DFT results

tetragonal WCo3 (No. 139)
functional: DFT-r2SCAN
volume: 11.5 Å^3/atom
measured: WCo3 (P63/mmc): volume = 11.69 Å³/atom (diffraction)

triclinic CaHf7O15 (No. 2)
functional: DFT-r2SCAN
volume: 11.8 Å^3/atom